Simulation summary

## VW2 (space group I4/mmm, No. 139)
r2SCAN results
resistivity from phonons at 300 K (in the basal plane): 4.612 μΩ cm
resistivity from phonons at 300 K (along c): 4.966 μΩ cm
electron-phonon coupling constant λ: 0.226
electrons' mean free path at 300 K: 19.88 nm

## In2Al2N3Sb (space group C2, No. 5)
PET-OMAD-S (machine-learned potential) results
shear modulus (Hill average): 56.66 GPa
Young's modulus (Hill average): 145.4 GPa
Poisson's ratio (Hill average): 0.283
longitudinal speed of sound in a polycrystal: 5.713 km/s
transverse speed of sound in a polycrystal: 3.141 km/s
elastic Debye temperature: 412.2 K

## ZnPb3S3Se (space group R3m, No. 160)
r2SCAN results
density: 7.328 g/cm³
lattice constant a: 4.077 Å

## 2H-GaP
r2SCAN results
lowest optical phonon at the zone centre (negative if imaginary): 81.84 cm⁻¹
mean electronic relative permittivity: 9.189
long-wavelength refractive index (mean over directions): 3.031
experimental value: GaP (F-43m): electronic permittivity = 9.1 (300 K); GaP (zincblende, F-43m): refractive index = 3.452 (300 K)

## Sr2Tl3GaP4 (space group Cm)
PET-MAD-S 1.6 (machine-learned potential) results
bulk modulus: 51 GPa

## VGaF6 (space group R-3, No. 148), (0001) plane strained biaxially by +0.75%
PBEsol+U+SOC results
net magnetic moment: 0.25 μB per atom

## TiS (space group P-6m2, No. 187)
r2SCAN results
remark: without LO-TO splitting
highest zone-center phonon frequency: 377 cm⁻¹

## Nb2SnS3Se3 (space group P3m1, No. 156)
HLE17 results
density of states within about 0.2 eV of the Fermi level: 0.538 states/eV per atom

## BN (space group P-6m2, No. 187)
LDA results
calculated smallest direct gap: 4.305 eV
experimental value: BN (hexagonal (layered), P63/mmc): smallest direct gap = 6.42 eV (film, 300 K, photocurrent excitation spectroscopy)

## CsK4Cl5 (space group Immm, No. 71)
HSE06 results
calculated band gap: 6.24 eV

## WNi3In2 (space group P4/mmm, No. 123), cell parameters taken from WNi3Mg2
TPSS results
density of states within about 0.2 eV of the Fermi level: 0.654 states/eV per atom

## Pd3Cu5 (space group Cmmm, No. 65), +0.8% uniaxial strain parallel to [001]
PBEsol results
remark: without LO-TO splitting
highest zone-center phonon frequency: 251 cm⁻¹

## BAl3Sb4 (space group R3m, No. 160)
PBEsol results
lowest optical phonon at the zone centre (negative if imaginary): 39.14 cm⁻¹

## LaBiO4 (space group I41/a, No. 88)
DD-r²SCANH results
calculated band gap: 3.33 eV

## PtTe2 (space group P-3m1), +1% uniaxial strain along [11-20]
PBEsol results
calculated band gap: 0.00 eV
experimental value: PtTe2 (layered 1T, P-3m1): band gap = 0.5 eV (monolayer, scanning tunneling spectroscopy)

## TlScTe2 (space group R3m)
PET-OMat-S (machine-learned potential) results
elastic constant C44: 18.21 GPa
Poisson's ratio (Hill average): 0.271
longitudinal speed of sound in a polycrystal: 2.919 km/s
transverse speed of sound in a polycrystal: 1.636 km/s
elastic Debye temperature: 170.1 K

## Ta3NbAsSb3 (space group Cm, No. 8)
PBEsol results
calculated band gap: 0.00 eV

## La2GaAl2Ge (space group P-6m2, No. 187), (0001) plane strained biaxially by -0.5%
r2SCAN results
density of states within about 0.2 eV of the Fermi level: 0.403 states/eV per atom
energy relative to the unstrained cell: 0.704 meV/atom
mean in-plane stress, positive in tension: -0.903 GPa

## 3R-CuInO2
PET-MAD-S 1.6+D3(BJ) (machine-learned potential) results
mean lattice thermal conductivity at 300 K: 17.20 W/(m K)
lattice thermal conductivity across the c axis at 300 K: 14.44 W/(m K)
lattice thermal conductivity along the c axis at 300 K: 22.70 W/(m K)
mean lattice thermal conductivity at 300 K with a single isotope of each element: 17.51 W/(m K)

## TiSnGe2O8 (space group Imm2)
HSEsol results
calculated smallest direct gap: 3.394 eV

## MgZnHgO3 (space group P2/m, No. 10)
HSE06 results
highest zone-centre vibration of the computed cell: 706.7 cm⁻¹
energy of mixing from Zn2HgO3 and Mg2HgO3 in the R-3m structure: -2.068 meV/atom

## Ga2Al2Te5Se (space group P1, No. 1)
PBEsol results
hole mass (harmonic mean over directions): 0.346 m_e
shear modulus (Hill average): 17.29 GPa
Young's modulus (Hill average): 42.57 GPa
highest zone-centre vibration of the computed cell: 373.4 cm⁻¹
energy of mixing from GaAlSe3 and GaAlTe3 in the Cc structure: 4.069 meV/atom
Poisson's ratio (Hill average): 0.231

## MgCdZn2Te3S (space group Cm, No. 8)
optPBE-vdW results
hole mass (harmonic mean over directions): 0.225 m_e
energy of mixing from MgCdZn2S4 and MgCdZn2Te4 in the Cm structure: 40.85 meV/atom

## HgZn3S2Se2 (space group P3m1, No. 156)
Stillinger-Weber (force field) results
lowest optical phonon at the zone centre (negative if imaginary): 44.27 cm⁻¹